rhombohedral Al4NPAs2 (R3m) was studied in GFN1-xTB (tight binding) (remark: without LO-TO splitting), where its top zone-centre optical mode equals 568 cm^-1.

tetragonal ordered CdSe0.5Te0.5 (P-4m2) ((001) biaxial strain, ε = +2%) was studied in optB88-vdW (remark: without LO-TO splitting), where its top zone-centre optical mode equals 157 cm^-1.

Within SevenNet-0+D3(BJ) (machine-learned potential), rhombohedral Ta2AuLiO6 (R3) (remark: without LO-TO splitting) is found to have a top zone-centre optical mode of 898 cm^-1.

Pb3S2Se (I4/mmm) was studied in DFT-PBEsol (remark: without LO-TO splitting), where its top zone-centre optical mode equals 185 cm^-1.

Experiment gives NbKO3 (Pm-3m) a highest zone-centre phonon of 815 cm⁻¹ (cubic, 1180 K, LO3 mode, IR reflectance). Within DFT-PBEsol, cubic NbKO3 (Pm-3m) (remark: without LO-TO splitting) is found to have a top zone-centre optical mode of 487 cm^-1.

Within DFT-PBE, cubic ZrMgF6 (remark: without LO-TO splitting) is found to have a top zone-centre optical mode of 634 cm^-1.

Measurements on SmS (Fm-3m) find a highest zone-centre phonon of 185.5 cm⁻¹ (black (divalent) phase, single crystal, 295 K, infrared reflectivity). cubic SmS (Fm-3m) was studied in DFT-PBEsol (remark: without LO-TO splitting), where its top zone-centre optical mode equals 239 cm^-1.

In experiments on Sn (diamond cubic (alpha-Sn), Fd-3m), the highest zone-centre phonon is 198 cm⁻¹ (film, 300 K, Raman spectroscopy). Within DFT-PBEsol, α-Sn (remark: without LO-TO splitting) is found to have a top zone-centre optical mode of 184 cm^-1.

Within DFT-PBEsol, L12 Fe3Pt (Pm-3m) (at 12 GPa) (remark: without LO-TO splitting) is found to have a top zone-centre optical mode of 310 cm^-1.

Within MACE-MPA-0 (machine-learned potential), monoclinic ordered IrGe0.125Si0.875 (Cm) (remark: without LO-TO splitting) is found to have a top zone-centre optical mode of 436 cm^-1.

Na2MgSn (P63/mmc) (-3% biaxial strain in the (0001) plane) was studied in DFT-PBEsol (remark: without LO-TO splitting), where its top zone-centre optical mode equals 240 cm^-1.

Within PBE+D3(BJ), trigonal Ga3InTeSe3 (P3m1) (remark: without LO-TO splitting) is found to have a top zone-centre optical mode of 288 cm^-1.

cubic Ag7Li (Fm-3m) was studied in GFN1-xTB (tight binding) (remark: without LO-TO splitting), where its top zone-centre optical mode equals 210 cm^-1.

Within DFT-PBEsol, LiHS (Pmc21) (-2% uniaxial strain along [010]) (remark: without LO-TO splitting) is found to have a top zone-centre optical mode of 2570 cm^-1.

Pd3Cd4 (C2/m) was studied in PET-OMat-S (machine-learned potential) (remark: without LO-TO splitting), where its top zone-centre optical mode equals 183 cm^-1.

hexagonal Sc2H3P3O9 (P6_3/m) ((0001) biaxial strain, ε = +1.2%) was studied in SevenNet-0 (machine-learned potential) (remark: without LO-TO splitting), where its top zone-centre optical mode equals 2353 cm^-1.

hexagonal ZrN (P6_3/mmc) ((0001) biaxial strain, ε = +1.5%) was studied in DFT-r2SCAN (remark: without LO-TO splitting), where its top zone-centre optical mode equals 619 cm^-1.

rhombohedral ordered In0.8Ga0.2Bi (R3m) was studied in PET-MAD-S 1.6 (machine-learned potential) (remark: without LO-TO splitting), where its top zone-centre optical mode equals 172 cm^-1.

Within MACE-MPA-0 (machine-learned potential), cubic DyMg (Pm-3m) (remark: without LO-TO splitting) is found to have a top zone-centre optical mode of 204 cm^-1.

rhombohedral ZnCdSSe (R3m) was studied in optB88-vdW (remark: without LO-TO splitting), where its top zone-centre optical mode equals 271 cm^-1.

Within SevenNet-0 (machine-learned potential), GaAlBAs3 (P3m1) (-0.8% biaxial strain in the (0001) plane) (remark: without LO-TO splitting) is found to have a top zone-centre optical mode of 533 cm^-1.

tetragonal NiCo2RuSi8 (P4/mmm) was studied in SevenNet-l3i5 (machine-learned potential) (remark: without LO-TO splitting), where its top zone-centre optical mode equals 402 cm^-1.

rhombohedral SnGeSi2O8 (R3m) was studied in rigid-ion Morse (force field) (remark: without LO-TO splitting), where its top zone-centre optical mode equals 1096 cm^-1.

Within MACE-MPA-0 (machine-learned potential), rhombohedral NbLi2PO6 (R3) (remark: without LO-TO splitting) is found to have a top zone-centre optical mode of 771 cm^-1.